Within DFT (r2SCAN), CeThN2 (#166) (remark: the magnetic order is undecided) is found to have a net magnetic moment μ of 0.00 μ_B/atom. A (001)-oriented surface of MnCo5 (#65) was studied in DFT (r2SCAN), where its γ_surf equals 2.40 J/m2. Within DFT (r2SCAN), BaNi12B6 (#166) is found to have a ΔHf of -0.32 eV per atom. Within DFT (r2SCAN), SrPbTi2O6 (#107) is found to have a ΔHf of -3.00 eV per atom. Within r²SCANh, Cu3SiO4 (#5) is found to have a net magnetic moment μ of 0.00 μ_B/atom. Co4AlGe3 (#146) was studied in r²SCAN+DMFT at 600 K with a fixed double counting, where its magnetic-ion contribution to the states at the poorer edge of the DMFT gap (0 if there is no gap or a wide band sets it) equals 0.00 % and its DMFT lasting moment m averaged over the Co sites equals 0.24 Bohr magnetons. manganese selenite (#62) was studied in r²SCAN+U, where its volume per atom equals 12.4 Å³/atom. Experimentally, it has a volume of 12.33 Å³/atom (diffraction). LiSiB (#216) was studied in hybrid DFT (HSE06), where its calculated energy band gap equals 0.68 eV. Pr2SnSi2Se8 (#9) was studied in DFT (r2SCAN), where its ΔHf equals -1.17 eV per atom. Within HSEsol, monoclinic SrBiO3 is found to have a volume per atom of 15.0 Å³/atom. Experimentally, it has a volume of 15.38 Å³/atom (diffraction). Within DFT (r2SCAN), osbornite (titanium nitride) is found to have a mass per unit volume of 5.42 g/cc, a decomposition energy (negative if stable) of -67 meV atom⁻¹, an E_coh of 6.68 eV per atom and a D(EF) of 0.41 per eV per atom. When it is measured, the density is 5.4 g/cm³ (face-centred cubic, 298 K) and the cohesive energy is 6.6 eV per atom (NaCl type). Rb2AsS3 (#12) was studied in r²SCAN+rVV10, where its bulk modulus K equals 17 GPa. orthorhombic zinc germanium nitride (#33) was studied in DFT (r2SCAN), where its modulus of rigidity (G) equals 104 GPa and its modulus of elasticity equals 262 GPa. Within DFT (r2SCAN), the (10-11) surface of NaHgSb (P63mc) is found to have a γ_surf of 0.44 J/m2. A (511)-oriented surface of MnNi2 (#65) was studied in DFT (r2SCAN), where its vacuum work function equals 4.33 eV. Within DFT (r2SCAN), tristrontium aluminate (#148) is found to have a modulus of rigidity (G) of 52 GPa and a modulus of elasticity of 134 GPa. A (10-10)-oriented surface of Pt2In3 (#164) was studied in DFT (r2SCAN), where its vacuum work function equals 4.31 eV. Within the RPA on formation and cohesion (on r²SCAN's orbitals), lithium aluminum telluride (#122) is found to have a RPA atomization energy per atom of 3.19 eV per atom and a ΔEf^RPA of -0.91 eV per atom. The (10-10) surface of beta-Nb2N (P-31m) was studied in DFT (r2SCAN), where its vacuum work function equals 3.25 eV. Within DFT (r2SCAN), the (100) surface of LaMgNi4 (F-43m) is found to have a vacuum work function of 3.76 eV. Within DFT (r2SCAN), the (001) surface of ScMgMo (P4/nmm) is found to have a vacuum work function of 3.22 eV. PbVO3 (#99) was studied in DFT (r2SCAN), where its bulk modulus K equals 65 GPa. TiAl3C3 (#194) was studied in DFT (r2SCAN), where its bulk modulus K equals 193 GPa. SrTi2Nb2O6 (P4/mmm) was studied in DFT (r2SCAN), where its mass per unit volume equals 5.75 g/cc, its decomposition energy (negative if stable) equals 28 meV atom⁻¹, its E_coh equals 6.60 eV per atom and its D(EF) equals 0.15 per eV per atom.